formula, space group, case, measured, method, remark, result
Cu₂GaAlO₄ (copper gallium aluminum oxide), P3̄m1, "Cd-for-Ga substitution (CdGa), 1/4 substitution", "undoped CuAl0.5Ga0.5O2 (alloy, R-3m): band gap = 2.84 eV (optical absorption)", r²SCAN, -, calculated largest energy gap near the Fermi level 1.580 eV; calculated highest occupied to lowest unoccupied eigenvalue gap 0.000 eV
spinel V₂CoO₄, -, "neutral Li interstitial (Liᵢ), 28-atom simulation cell", -, PBEsol, doubtful, "near-Fermi-level density of states (DOS, window half-width ≈ 0.4 eV) 0.743 states/eV per atom; electron spin polarization in an energy window around E_F -36.10 %; highest spin moment of any atom 1.958 Bohr magnetons"
D0a Ni₃Nb, -, "Ta-for-Nb substitution (TaNb), 1/8 substitution", -, PBE, -, "near-Fermi-level density of states (DOS, window half-width ≈ 0.4 eV) 0.655 states/eV per atom"
TaNbWCo₉ intermetallic, R3m, -, -, PET-OMat-S (machine-learned potential), -, cell volume per atom 12 A^3/atom
tetragonal zirconia(100) surface, -, 7.2 Å thick layer, "ZrO2 (tetragonal, P42/nmc): mean surface energy = 0.9 J/m² (powder, nanostructure, surface enthalpy, nanocrystalline, area from XRD crystallite size, oxide melt solution calorimetry)", PBEsol, -, surface energy σ 1.1 J/m^2
GeS2, I-42d, "neutral S vacancy, 24-atom cell, Ge-rich", -, r²SCAN, doubtful: it includes the strain energy of another functional's geometry, formation energy 1.1 eV
Y₃TaO₇ (yttrium tantalum oxide), Cmcm, -, -, PBE, -, calculated E_g 3.6 eV
PbNCSCl, P2₁/m, -, -, LAK, -, calculated E_g 3.4 eV
Cs4Sn3PbI12, I4/m, -, -, PBE, -, CsSnI₃–CsPbI₃ mixing energy (P4/mbm endmembers as reference) 0.547 meV per atom; hole effective mass m_h* harmonically averaged over directions 0.131 mₑ
B19 TiPt, Pmma, "(100) surface, 4.6 Å film", -, WC, -, calculated E_g 0.0 eV
ordered Ta₀.₅Nb₀.₅C, R3̄m, "neutral H interstitial (Hᵢ), supercell size: 28 atoms, reference: pure elements", -, PBEsol, -, formation energy 1.6 eV
In₃GaAl₂As₆ (indium gallium aluminum arsenide), P3m1, -, -, r²SCAN, -, a-axis length 4.150 Å; c-axis length 20.58 Å
LuAu2In, Fm-3m, -, -, WC, -, "near-Fermi-level density of states (DOS, window half-width ≈ 0.4 eV) 0.374 states/eV per atom"
Pd, -, "(10-10) film, about 9 Å thick", -, PBEsol, -, a-axis length 2.724 Å; lattice parameter b 4.568 Å; average nearest-neighbor distance 2.659 Å; z_max − z_min of the atomic positions 6.944 Å
Ba₃CdFe₂O₆ (barium cadmium iron oxide), C2/m, -, -, PBE, -, avg. distance from Ba to its 8 NNs 2.817 Å
SrCuOS, Pm, -, -, LDA, -, "near-Fermi-level density of states (DOS, window half-width ≈ 0.4 eV) 0.327 states/eV per atom"